First-principles data

monoclinic CuNbO<sub>3</sub> (Cc) / r2SCAN / volumetric mass density 6.152 g/cm3 / average nearest-neighbor distance ⟨d<sub>NN</sub>⟩ 1.938 Å / a-axis lattice constant 8.885 Å / unit-cell edge length b 5.240 Å / c-axis lattice parameter 5.544 Å / ∠(a, c) of the conventional cell 121.2 °
FeB-type MnB (Pnma) / PBE / volumetric mass density 6.553 g/cm3 / average nearest-neighbor distance ⟨d<sub>NN</sub>⟩ 1.982 Å / a-axis lattice constant 5.440 Å / unit-cell edge length b 2.980 Å / c-axis lattice parameter 4.110 Å / ⟨d⟩ from the Mn site to its 7 NNs 2.177 Å; vs observed: density = 6.2 g/cm³ (288 K), a = 5.58, b = 2.98, c = 4.15 Å (room-temperature XRD, on the paper's own axes)
monoclinic ZrSi<sub>2</sub>N<sub>4</sub> (P2<sub>1</sub>/m) / PBEsol / volumetric mass density 3.899 g/cm3 / average nearest-neighbor distance ⟨d<sub>NN</sub>⟩ 1.783 Å / a-axis lattice constant 7.914 Å / unit-cell edge length b 3.052 Å / c-axis lattice parameter 7.928 Å / ∠(a, c) of the conventional cell 115.2 °
tetragonal GeP<sub>2</sub>Se<sub>4</sub> (I-4m2) / PBE / volumetric mass density 4.957 g/cm3 / average nearest-neighbor distance ⟨d<sub>NN</sub>⟩ 2.584 Å / a-axis lattice constant 5.320 Å / c-axis lattice parameter 10.66 Å / ⟨d⟩ from the P site to its 6 NNs 2.631 Å
tetragonal RbFe<sub>2</sub>Bi<sub>2</sub> (I4/mmm), ferromagnetic (110) sheets with alternating magnetization / PBEsol / volumetric mass density 8.210 g/cm3 / average nearest-neighbor distance ⟨d<sub>NN</sub>⟩ 2.827 Å
SnO2 (P6222) / PBE / volumetric mass density 3.583 g/cm3 / average nearest-neighbor distance ⟨d<sub>NN</sub>⟩ 1.951 Å / a-axis lattice constant 6.033 Å / c-axis lattice parameter 6.648 Å / ⟨d⟩ from the Sn site to its 4 NNs 1.951 Å; vs observed: SnO2 (rutile, P42/mnm): density = 6.994 g/cm³
orthorhombic AlB<sub>3</sub>N<sub>2</sub>As<sub>2</sub> (Pmm2) / rev-vdW-DF2 / volumetric mass density 3.611 g/cm3 / average nearest-neighbor distance ⟨d<sub>NN</sub>⟩ 1.633 Å / a-axis lattice constant 3.162 Å / unit-cell edge length b 6.274 Å / c-axis lattice parameter 5.499 Å / average distance from the As site to the atoms in its nearest-neighbour shell 1.989 Å
tetragonal PtGe<sub>2</sub> (I4/mmm) / PBE / volumetric mass density 10.74 g/cm3 / average nearest-neighbor distance ⟨d<sub>NN</sub>⟩ 2.629 Å / a-axis lattice constant 3.626 Å / c-axis lattice parameter 8.006 Å / shortest Pt nearest-neighbor distance 2.708 Å
trigonal Ca<sub>3</sub>Zr<sub>2</sub>HfO<sub>9</sub> (P-3m1) / PBE / volumetric mass density 4.882 g/cm3 / average nearest-neighbor distance ⟨d<sub>NN</sub>⟩ 2.172 Å / a-axis lattice constant 5.832 Å / c-axis lattice parameter 7.218 Å / ⟨d⟩ from the Ca site to its 12 NNs 2.927 Å
elpasolite Cs<sub>2</sub>LiYCl<sub>6</sub> (Fm-3m), ε_[110] = -1%, uniaxial / r2SCAN / volumetric mass density 3.318 g/cm3 / average nearest-neighbor distance ⟨d<sub>NN</sub>⟩ 2.820 Å / shortest center-to-vertex distance in the Y coordination polyhedron 2.631 Å / first-shell Y bond distance (max.) 2.635 Å / average transverse strain 0.267 %; vs observed: unstrained Cs2LiYCl6 (Fm-3m): density = 3.31 g/cm³
tetragonal Hg<sub>2</sub>MgS<sub>2</sub>Se (I-4m2) / PBEsol / volumetric mass density 6.167 g/cm3 / average nearest-neighbor distance ⟨d<sub>NN</sub>⟩ 2.521 Å / a-axis lattice constant 4.195 Å / c-axis lattice parameter 17.40 Å / ⟨d⟩ from the Mg site to its 4 NNs 2.457 Å
hexagonal Co<sub>2</sub>AgTi (P-6m2) / PBE / volumetric mass density 8.106 g/cm3 / average nearest-neighbor distance ⟨d<sub>NN</sub>⟩ 2.545 Å / a-axis lattice constant 2.792 Å / c-axis lattice parameter 8.303 Å / ⟨d⟩ from the Ti site to its 12 NNs 2.627 Å